Simulation summary

GGA-PBE gives Ti2Pd [No. 139] (with the lattice vectors of Hf2Pd) a mean density of states in a window of roughly ±0.2 eV centred on EF of 0.930 states/eV per atom, an average band velocity magnitude at EF of 2.986 10⁵ m/s, a Drude ħω_p (rms average over x, y and z) of 3.743 eV, a free-carrier plasma energy in the ab plane of 3.843 eV, a Drude plasma frequency for light polarized along c of 3.533 eV and a ρ0λ averaged over transport directions of 12.64 10⁻¹⁶ Ω m². GGA-PBE predicts that Mo5TiN6 [No. 164] has a mean density of states in a window of roughly ±0.4 eV centred on EF of 0.643 states/eV per atom. GGA-PBE gives CrTiWN3 [No. 156] (remark: doubtful) an atomic volume of 9.4 Å³ per atom. GGA-PBEsol predicts that PdAu [No. 166] (+2.4% [1-100] uniaxial strain, lateral dimensions fixed) (remark: doubtful: the average over energy may be far from the value at the Fermi level itself, and can even change the other way) has a mean density of states in a window of roughly ±0.2 eV centred on EF of 0.671 states/eV per atom. Stillinger-Weber (force field) gives CdHgTe2 [P3m1] (+1% biaxial strain in the (0001) plane) (remark: without LO-TO splitting) a top zone-centre optical mode of 196 1/cm. r2SCAN meta-GGA predicts that B1 strontium monoselenide has a static relative permittivity of 10.4. As measured, it has a static permittivity of 8.5. GLLB-SC predicts that rhombohedral aluminium carbide [No. 166] (-1.6% (0001) biaxial strain) has a calculated smallest valence-to-conduction band gap at the same k-point of 3.337 eV. PET-OMat-S (machine-learned potential) gives Cu11Ni [No. 187] an enthalpy of formation of 0.01 eV/atom.